First-principles data

LaBiOS2 (P21/m) by hybrid DFT (HSE06) => computed smallest direct gap 1.25 eV [measured: LaBiOS2 (tetragonal layered, CeOBiS2 type, P4/nmm): band gap 1.0 eV (powder, diffuse reflectance)]
Rb2BeTiO4 (Cm, no. 8) by r²SCAN+rVV10 => computed smallest direct gap 5.03 eV